Computed values

[PBE0] TiPbO3 in Amm2, no. 38, biaxially strained by -1% in the (001) plane: computed band gap Eg = 4.05 eV
[MACE-MPA-0 (machine-learned potential)] Al2ScLuO6 in P4/mmm, no. 123: elastic tensor component C44 = 116.9 GPa, Voigt-Reuss-Hill Poisson ratio ν_VRH = 0.240, longitudinal wave velocity of the polycrystalline aggregate = 7.780 km s⁻¹, transverse acoustic velocity vT in polycrystalline form = 4.549 km s⁻¹, Debye temperature (elastic) = 704.2 K
[r²SCAN] Nb4C3Si in P63/mmc, -3% uniaxial strain along [0001]: average lateral strain = 0.994 %
[GGA-PBE] Zr3N2 in R-3c, no. 167, applied [0001]–[1-100] shear of +1.2%: average distance from each atom to its closest neighbor = 2.264 Å, shortest Zr–neighbor distance in the first coordination shell = 2.261 Å, d_max from Zr to its first coordination shell = 2.320 Å
[revPBE] ZrSeTe in P-6m2, no. 187 (remark: doubtful): DOS within ~0.2 eV of EF = 0.381 states/eV per atom
[RPBE] ZnCu2O4 in I4_1/a, no. 88 (remark: doubtful: it includes the strain energy of another functional's geometry): E_f = -0.43 eV/atom
[LDA] Nb3Ta3CN2 in P3m1, no. 156 (remark: doubtful: it includes the strain energy of another functional's geometry): E_f = -1.04 eV/atom
[r²SCAN] ZrSiO4 in F222, no. 22 (remark: doubtful: it includes the strain energy of another functional's geometry): E_f = -3.22 eV/atom [expt.: ZrSiO4 (zircon, I41/amd): formation enthalpy = -2033.4 kJ/mol]
[rev-vdW-DF2] SnBaCl4 in R-3m, no. 166 (remark: doubtful): reciprocal of the direction-averaged inverse hole effective mass = 2.183 m_0
[HSE06@PBE] alpha-Si3N4, biaxially strained by -1% in the (0001) plane: computed band gap Eg = 6.28 eV [expt.: unstrained Si3N4 (P31c): optical gap = 5.6 eV (powder, diffuse reflectance edge)]
[GGA-PBE] TlSbO3 in R-3, no. 148: reciprocal of the direction-averaged inverse hole effective mass = 0.848 m_0
[optB88-vdW] ReMoS4, freestanding sheet, in-plane strain: -1.6%, biaxial: DOS within ~0.2 eV of EF = 0.505 states/eV per atom
[LDA] ordered MoSe0.5Te1.5 in P3m1, no. 156 (remark: without LO-TO splitting): highest-frequency Γ mode without LO–TO splitting = 318 cm⁻¹
[GGA-PBE] Al2CS in P3m1, no. 156: electron effective mass m* = 0.39 m_0
[GGA-PBE] HfZrNb3CN4 in Imm2, -3% biaxial strain in the (001) plane: d_max from C to its first coordination shell = 2.262 Å, ε⊥ (normal to the (001) plane) = 3.285 %
[GGA-PBE] HfSi5C4Ge2 in Pmm2, no. 25, biaxially strained by -1.6% in the (100) plane: lattice parameter along the a axis = 3.421 Å, unit-cell edge length b = 3.339 Å, cell parameter along the c axis = 14.87 Å, mass per unit volume = 5.009 g/cm^3, average distance from each atom to its closest neighbor = 2.035 Å, shortest Ge–neighbor distance in the first coordination shell = 2.288 Å
[GGA-PBE] Pb2HfZrO6 in P4/mmm: lattice parameter along the a axis = 4.169 Å, cell parameter along the c axis = 8.342 Å, mass per unit volume = 8.932 g/cm^3, average distance from each atom to its closest neighbor = 2.252 Å, shortest O–neighbor distance in the first coordination shell = 2.071 Å, d_max from O to its first coordination shell = 2.100 Å
[PBE+U] Fe3BiO6 in Cmcm, no. 63: magnetic moment per atom = 0.50 μB per atom
[PET-MAD-S 1.6 (machine-learned potential)] ordered Ba0.5Sr0.5TiO3 in Imm2, no. 44, +1.2% strain applied along the [100] axis: volume = 12.6 Å³/atom
[GGA-PBEsol] Cu2Pt in C2/m, no. 12, biaxially strained by +3% in the (001) plane: DOS within ~0.2 eV of EF = 0.451 states/eV per atom
[PBE0] SnGaInMgN4 in Pm, no. 6: computed direct band gap = 2.409 eV
[LDA] WZrSe5 in I4mm, no. 107, at a pressure of 6 GPa (remark: doubtful): DOS within ~0.2 eV of EF = 0.532 states/eV per atom
[revTPSS] MnSr2S4 in I4/mmm, no. 139, biaxially strained by +3.6% in the (001) plane: magnetic moment per atom = 0.49 μB per atom
[GFN1-xTB (tight binding)] ordered AlP0.4As0.6 in Cm, no. 8: GH = 32.34 GPa, Young's modulus (Voigt–Reuss–Hill average) = 83.78 GPa
[MACE-MPA-0 (machine-learned potential)] SrCaPb2Se6 in I-42m (remark: without LO-TO splitting): highest-frequency Γ mode without LO–TO splitting = 262 cm⁻¹
[HSE] GaS, freestanding sheet, cell parameters taken from GaSe: E_vac − E_VBM = 6.56 eV
[GGA-PBE] GaIn2P3 in I-4m2, no. 119: E_f = -0.29 eV/atom
[MACE-MPA-0 (machine-learned potential)] NbScCa2O6 in Pmm2, no. 25: compression modulus = 83 GPa
[GGA-PBE] InGaN2 in P-4m2: energy per atom referenced to the R3m atomic arrangement = -25.92 meV atom⁻¹
[MACE-MPA-0 (machine-learned potential)] MgSiAs2 in R-3m, no. 166, biaxially strained by +3% in the (0001) plane: volume = 19.5 Å³/atom
[MACE-MPA-0+D3(BJ) (machine-learned potential)] Mo4SeS7 in Cm, +2.25% biaxial strain in the (001) plane, other dimensions held: E_strained − E_unstrained = 10.94 meV atom⁻¹, average in-plane stress (tensile positive) = 4.034 GPa
[r2SCAN+rVV10] ordered MoS1.25Te0.75 in Pm, no. 6 (remark: doubtful: it includes the strain energy of another functional's geometry): E_f = -0.71 eV/atom